DFT results

zircon-type dysprosium vanadate
functional: GW (G0W0 from r2SCAN)
remark: 4f levels left out
calculated smallest valence-to-conduction band separation at the same k-point: 5.21 eV
quasi-particle pole strength at the valence band top: 0.75
quasiparticle renormalization factor Z at the CBM: 0.76
experiment: optical gap 3.72 eV (roughly, at an unstated temperature, by diffuse reflectance, on a polycrystal)

tetragonal Y-Ni-Pd-Ga compound Y2Ni3PdGa4 in P-4m2, tetragonal
functional: r2SCAN
mean net atomic charge of Y from Bader analysis: 1.75 e
mean net atomic charge of Ni from Bader analysis: -0.73 e
mean net atomic charge of Pd from Bader analysis: -0.84 e
mean net atomic charge of Ga from Bader analysis: -0.12 e